Calculated properties

r²SCAN gives rhombohedral Ir2Co3Si10 (R-3m, no. 166) an electronic density of states near the Fermi level (within about 0.4 eV) of 0.303 states/eV per atom.

MACE-MPA-0 (machine-learned potential) gives Heusler TiRu2Al (Fm-3m) a volume of 14.3 Å³ per atom.

When VPt3 (I4/mmm) is measured, the formation enthalpy is -110 kJ/mol (direct synthesis calorimetry at 1473 K). LDA gives Cu3Au-type VPt3 (remark: doubtful: it includes the strain energy of another functional's geometry) an E_form of -0.41 eV/atom.

GGA-PBEsol gives CoFe4 (Fmmm) a ρ_calc of 8.588 g cm⁻³, a mean distance to the closest neighbouring atom of 2.415 Å, a lattice constant a of 2.784 Å, a length of lattice vector b of 3.961 Å, a unit-cell edge length c of 19.80 Å and a ⟨d⟩ from the Co site to its 8 NNs of 2.416 Å.

GGA-PBE predicts that orthorhombic tungsten diphosphide (Cmc21, no. 36) (uniaxially strained by +2% along [010], zero transverse strain) has an electronic density of states near the Fermi level (within about 0.2 eV) of 0.191 states/eV per atom, an energy difference ΔE with respect to the unstrained lattice of 7.470 meV/atom and a uniaxial stress (tension positive) of 7.898 GPa.

r²SCAN+rVV10 predicts that a sheet of WTe2 has a VBM depth below vacuum of 4.88 eV.

GGA-PBE gives trigonal BeCd2S2Se (P3m1, no. 156) a lowest optical phonon frequency at Γ (imaginary shown as negative) of 29.89 cm-1.

HSE06@PBE gives HfZrGe2O8 (I-4) (+2% biaxial strain in the (100) plane) a theoretical bandgap of 5.55 eV.

Experiment gives InN (F-43m) a highest zone-centre phonon of 457 cm⁻¹ (film, Raman scattering). PBE+D3 predicts that wurtzite indium mononitride (under 4.5 GPa) (remark: without LO-TO splitting) has a highest optical phonon frequency at Γ of 568 cm-1.

GGA-PBEsol predicts that beta-Si3N4 (P63/m) has a lowest optical phonon frequency at Γ (imaginary shown as negative) of 174.3 cm-1.

When GeO2 (P42/mnm) is measured, the volume is 9.26 Å³/atom (diffraction). PET-MAD-S 1.6 (machine-learned potential) gives rutile germanium(IV) oxide (P42/mnm, no. 136) a volume of 9.3 Å³ per atom.

GGA-PBE gives monoclinic MgHgZn2Te4 (Cm, no. 8) a ⟨d⟩ from the Mg site to its 4 NNs of 2.804 Å.